{"compound": "cadmium indium gallium selenide CdInGaSe4", "space_group": "I-4", "method": "PET-OMAD-S (machine-learned potential)", "atomic volume [Å³ per atom]": 26.4}
{"compound": "Rh", "space_group": "Fm-3m", "method": "GGA-PBE", "atomic volume [Å³ per atom]": 14.0, "measured": "volume = 13.75 Å³/atom (diffraction)"}
{"compound": "strontium calcium bromide SrCaBr4", "space_group": "R-3m", "method": "MACE-MPA-0 (machine-learned potential)", "atomic volume [Å³ per atom]": 32.5}
{"compound": "Al6As3SbP2", "space_group": "Cm", "method": "GGA-PBEsol", "atomic volume [Å³ per atom]": 23.0}
{"compound": "Fe-Pt-Ni compound FePt2Ni", "space_group": "Pmm2", "method": "PET-OMat-S (machine-learned potential)", "atomic volume [Å³ per atom]": 13.8}
{"compound": "tantalum tungsten nitride TaWN2", "space_group": "P-6m2", "method": "GGA-PBEsol", "atomic volume [Å³ per atom]": 10.4}
{"compound": "GeHf3O8", "space_group": "P-4m2", "method": "MACE-MPA-0 (machine-learned potential)", "atomic volume [Å³ per atom]": 28.1}
{"compound": "magnesium aluminum indium boride Mg4AlInB12", "space_group": "Immm", "method": "PET-OMAD-S (machine-learned potential)", "atomic volume [Å³ per atom]": 9.6}
{"compound": "alpha-cristobalite SiO2", "method": "GGA-PBEsol", "atomic volume [Å³ per atom]": 14.9, "measured": "volume = 14.27 Å³/atom (296 K, diffraction)"}
{"compound": "TaGeSi", "space_group": "P3212", "method": "GGA-PBEsol", "atomic volume [Å³ per atom]": 15.1}
{"compound": "Mg-Ru compound Mg3Ru2", "space_group": "P4132", "method": "PET-MAD-S 1.6 (machine-learned potential)", "atomic volume [Å³ per atom]": 16.4, "measured": "volume = 16.63 Å³/atom (diffraction)"}
{"compound": "SnGe2", "space_group": "C2/m", "method": "PET-OMAD-S (machine-learned potential)", "atomic volume [Å³ per atom]": 26.5}
{"compound": "Ti2GaAl", "space_group": "Pmmm", "method": "GGA-PBEsol", "atomic volume [Å³ per atom]": 15.5}
{"compound": "HfSiO4", "space_group": "Cmmm", "method": "r²SCAN", "atomic volume [Å³ per atom]": 10.1, "measured": "HfSiO4 (I41/amd): volume = 10.73 Å³/atom (diffraction)"}
{"compound": "InGaPSb", "space_group": "R3m", "method": "PET-OMAD-S (machine-learned potential)", "atomic volume [Å³ per atom]": 26.9}
{"compound": "titanium tin oxide TiSn3O8", "space_group": "R-3", "method": "GGA-PBEsol", "atomic volume [Å³ per atom]": 10.7}
{"compound": "scandium aluminum indium oxide ScAl2InO6", "space_group": "R3", "method": "GGA-PBEsol", "atomic volume [Å³ per atom]": 10.0}
{"compound": "TiAl4", "space_group": "C2/m", "method": "GGA-PBE", "atomic volume [Å³ per atom]": 16.3}
{"compound": "NaPdPb", "space_group": "Fmmm", "method": "GGA-PBEsol", "atomic volume [Å³ per atom]": 21.9}
{"compound": "SiC", "space_group": "P-6m2", "method": "LDA", "atomic volume [Å³ per atom]": 13.1, "measured": "SiC (R3m): volume = 10.36 Å³/atom (diffraction)"}
{"compound": "cadmium indium selenide CdIn2Se4", "space_group": "I-42m", "method": "PET-MAD-S 1.6 (machine-learned potential)", "atomic volume [Å³ per atom]": 29.1}
{"compound": "AlGa3As4", "space_group": "Pm-3m", "method": "r²SCAN", "atomic volume [Å³ per atom]": 18.7}
{"compound": "K2AgInBr6", "space_group": "Fm-3m", "method": "SevenNet-l3i5 (machine-learned potential)", "atomic volume [Å³ per atom]": 34.1}
{"compound": "NaLiCl2", "space_group": "P4/mmm", "method": "LDA", "atomic volume [Å³ per atom]": 18.2}